Within HSE06, PuAl2 (Fd-3m) (remark: not the ground state) is found to have a magnetization M of 1.95 Bohr magnetons per atom.
Mn4FeNi3 (Pmmm) (+1% uniaxial strain along [010]) was studied in PBEsol, where its magnetization M equals 2.06 Bohr magnetons per atom.
Within r2SCAN+rVV10, C4H12Br4FeP (F-43m) (+2% biaxial strain in the (001) plane) is found to have a magnetization M of 0.23 Bohr magnetons per atom.
tetragonal CoAg2I4 (P-42m) (↑↑↓ spin order) was studied in HSE06, where its magnetization M equals 0.14 Bohr magnetons per atom.
tetragonal Pd5MnMg4 (P4/mmm) was studied in MS-B86bl (remark: not the ground state), where its magnetization M equals 0.46 Bohr magnetons per atom.
Within r2SCAN, Hf2ZrVN4 (Pmmm) (at 3 GPa) is found to have a magnetization M of 0.27 Bohr magnetons per atom.
Within r2SCAN, Rb2UBr6 (Fm-3m) (+4.5% biaxial strain in the (001) plane, other dimensions held) is found to have a magnetization M of 0.22 Bohr magnetons per atom.
monoclinic VMgF6 (C2/m) ((100)-plane biaxial strain: -2%) was studied in HISS, where its magnetization M equals 0.12 Bohr magnetons per atom.
tetragonal Ni9Co2As (P4/mmm) was studied in v2-sregTM, where its magnetization M equals 0.71 Bohr magnetons per atom.
Within PBEsol, rhombohedral Al2Co3 (R-3m) is found to have a magnetization M of 0.51 Bohr magnetons per atom.
Within r2SCAN+rVV10, ReFeCoGe (F-43m) is found to have a magnetization M of 0.98 Bohr magnetons per atom.
Within WC, L12 Pd3Fe (Pm-3m) (pressure: 2.5 GPa) is found to have a magnetization M of 1.06 Bohr magnetons per atom. Experiment gives Pd3Fe (Cu3Au type, Pm-3m) at ambient pressure a saturation moment per atom of 1.1 μB (polycrystal, atomically ordered, extrapolated to 0 K, magnetisation).
Within MVS, monoclinic VHfSe4 (P2_1/m) (FM spin arrangement) is found to have a magnetization M of 0.18 Bohr magnetons per atom.
orthorhombic Co7Fe (Pmmm) was studied in PBEsol, where its magnetization M equals 1.71 Bohr magnetons per atom.
Within r2SCAN+rVV10, rhombohedral ZrNiLa2O6 (R-3) (remark: not the ground state) is found to have a magnetization M of 0.20 Bohr magnetons per atom.
CoIr4Fe3 (I4/mmm) was studied in optB88-vdW, where its magnetization M equals 0.81 Bohr magnetons per atom.
Within r2SCAN, CsCl-type RhMn (magnetic configuration: parallel) is found to have a magnetization M of 2.09 Bohr magnetons per atom.
tetragonal Zn6CuMn (P4/mmm) was studied in OFR2, where its magnetization M equals 0.39 Bohr magnetons per atom.
MgFe6As4 (P-6m2) was studied in PBEsol, where its magnetization M equals 0.24 Bohr magnetons per atom.
rhombohedral Ni3Pt2Pd3 (R3m) (AFM, alternating (11-20) planes) was studied in PBEsol, where its magnetization M equals 0.00 Bohr magnetons per atom.
Within PBEsol, Sr2CrNbO6 (Fm-3m) (spins alternating (111) planes) is found to have a magnetization M of 0.00 Bohr magnetons per atom.
CoAuAgIn (I-4m2) (at 6 GPa) was studied in SCAN, where its magnetization M equals 0.00 Bohr magnetons per atom.
2H-VTe2 was studied in r2SCAN+rVV10, where its magnetization M equals 0.33 Bohr magnetons per atom.
orthorhombic Pt2Co3Fe3 (Fmmm) ((010)-plane biaxial strain: -0.75%) was studied in HSE06 (remark: doubtful: the cells may be in different spin or electronic states, so their differences needn't come from the stated change), where its magnetization M equals 2.01 Bohr magnetons per atom.
hexagonal MnLa3Sb5 (P6_3/mcm) (using the La3TiSb5 cell parameters) was studied in r2SCAN, where its magnetization M equals 0.43 Bohr magnetons per atom.
tetragonal Pt6MoNb (P4/mmm) ((001)-plane biaxial strain: -0.5%) was studied in r2SCAN, where its magnetization M equals 0.38 Bohr magnetons per atom.
Within LDA, L12 Fe3Pt (Pm-3m) is found to have a magnetization M of 2.02 Bohr magnetons per atom. In the lab, it shows a saturation moment per atom of 2.15 μB.
tetragonal ordered FeIr2Ga0.5Al0.5 (P4/mmm) was studied in r2SCAN-L, where its magnetization M equals 1.10 Bohr magnetons per atom.
trigonal Fe2Si (P-3m1) ((0001)-plane biaxial strain: -0.5%) was studied in MS1 (remark: doubtful), where its magnetization M equals 0.67 Bohr magnetons per atom.
tetragonal AlAg6Co (P4/mmm) (+2.25% equibiaxial strain in (001), other strain components zero) was studied in TM, where its magnetization M equals 0.00 Bohr magnetons per atom.
cubic InFeGd3 (Pm-3m) was studied in r2SCAN (remark: doubtful), where its magnetization M equals 4.22 Bohr magnetons per atom.
Within MS1, orthorhombic PtNi (Pmma) (pressure: 9 GPa) is found to have a magnetization M of 0.68 Bohr magnetons per atom. As measured, PtNi (disordered, Fm-3m) at ambient pressure has a saturation moment per atom of 0.25 μB (disordered, vibrating sample magnetometer).